{"formula": "rhombohedral AuRb₂Cs₃Sb₂", "sg": "R3̄m", "xc": "GGA-PBEsol", "elastic stiffness coefficient c13 [GPa]": 4.66, "elastic stiffness coefficient c33 [GPa]": 38.46, "elastic stiffness coefficient c44 [GPa]": 4.09, "VRH Poisson's ratio": 0.302, "polycrystalline longitudinal sound velocity [km s⁻¹]": 2.219, "transverse elastic wave velocity in the polycrystal [km s⁻¹]": 1.181}
{"formula": "hexagonal Ir₅Sr", "sg": "P6/mmm", "xc": "SCAN", "average volume per atom [Å³/atom]": 17}
{"formula": "hexagonal SnNi", "sg": "P6₃/mmc", "case": "ε_[0001] = +0.75%, uniaxial", "measured": "unstrained SnNi (P63/mmc): volume = 18.18 Å³/atom (diffraction)", "xc": "LDA", "average volume per atom [Å³/atom]": 16}
{"formula": "VPd5Zn", "sg": "P4/mmm", "xc": "PET-OMat-S (machine-learned potential)", "remark": "without LO-TO splitting", "highest phonon wavenumber at q = 0 (without LO–TO splitting) [cm-1]": 235}
{"formula": "cubic Mg₂RbCsCl₆", "sg": "Fm3̄m", "xc": "GGA-PBEsol", "transverse elastic wave velocity in the polycrystal [km s⁻¹]": 2.586, "ΘD (elastic) [K]": 292.0}
{"formula": "ZnCo3Al2", "sg": "P4/mmm", "case": "on the lattice of MgCo3Al2", "xc": "r²SCAN", "nearest-neighbor distance averaged over all atoms [Å]": 2.475, "mean Zn-site bond distance (CN = 14) [Å]": 2.671}
{"formula": "rhombohedral NaGeP", "sg": "R3m", "xc": "vdW-DF", "lowest zone-center optical phonon frequency (negative if imaginary) [cm-1]": 110.2}
{"formula": "SnCdSeTe", "sg": "P4mm", "xc": "HSE", "average volume per atom [Å³/atom]": 28}
{"formula": "orthorhombic tritin tetranitride (Sn₃N₄)", "sg": "Pnma", "measured": "Sn3N4 (γ, spinel, Fd-3m): band gap = 1.6 eV (direct, approximate)", "xc": "LDA", "calculated smallest valence-to-conduction band gap at the same k-point [eV]": 0.449}
{"formula": "tetragonal CdAgSbO₄", "sg": "I4̄", "xc": "HSE", "calculated smallest valence-to-conduction band gap at the same k-point [eV]": 1.901}
{"formula": "Be2Si2P3Sb", "sg": "C2", "xc": "r²SCAN", "hole effective mass (harmonic mean over directions) [m₀]": 0.293}
{"formula": "orthorhombic Cu₂CoPt₆W₃", "sg": "Cmmm", "xc": "HSE", "E_form [eV/atom]": -0.3}